{"compound": "In3PAs2", "space_group": "C2", "system": "C2 order with 50% unlike pairs", "method": "r2SCAN meta-GGA", "formation enthalpy [eV per atom]": -0.39}
{"compound": "NbScPS2", "space_group": "R3m", "system": "-1% biaxial strain in the (0001) plane", "method": "PBE+D3(BJ)", "cell volume per atom [Å3/atom]": 18.3}
{"compound": "SiSn", "space_group": "I-4m2", "method": "GGA-PBE", "remark": "doubtful", "electronic density of states near the Fermi level (within about 0.2 eV) [states/eV per atom]": 0.087}
{"compound": "Ti2ZrO", "space_group": "Cmmm", "system": "+1.8% shear strain between [001] and [100]", "method": "TPSS", "electronic density of states near the Fermi level (within about 0.2 eV) [states/eV per atom]": 0.704}
{"compound": "YAgCs2F6", "space_group": "P4/mmm", "system": "P4/mmm order with 33% unlike pairs", "method": "PET-OMAD-S (machine-learned potential)", "relative energy vs. Fm-3m ordering [meV/atom]": 36.50}
{"compound": "Al6CuNi", "space_group": "P-6m2", "system": "at 12 GPa", "method": "MACE-MPA-0 (machine-learned potential)", "cell volume per atom [Å3/atom]": 13.5}
{"compound": "face-centered cubic Nb", "method": "GGA-PBEsol", "remark": "doubtful: the cell is unstable against strain in DFT", "c11 [GPa]": -21.95, "c12 [GPa]": 272.6, "c44 [GPa]": -61.22}
{"compound": "ZrHf3S7Se", "space_group": "Cm", "method": "PBE+D3(BJ)", "cell volume per atom [Å3/atom]": 21.9}
{"compound": "NbTaC2", "space_group": "P-6m2", "method": "GGA-PBE", "formation enthalpy [eV per atom]": -0.48}
{"compound": "B1 AlN", "system": "-2% biaxial strain in the (111) plane", "method": "HSE06@PBE", "calculated minimum vertical band gap [eV]": 7.563, "experiment": "AlN (F-43m): smallest direct gap = 5.93 eV (film, spectroscopic ellipsometry)"}
{"compound": "α-Si3N4", "system": "+3% biaxial strain in the (11-20) plane", "method": "PET-OMat-S (machine-learned potential)", "cell volume per atom [Å3/atom]": 11.1, "experiment": "unstrained Si3N4 (P31c): volume = 10.49 Å³/atom (diffraction)"}
{"compound": "NbGaC2", "space_group": "P6_3mc", "method": "PET-OMAD-S (machine-learned potential)", "cell volume per atom [Å3/atom]": 13.2}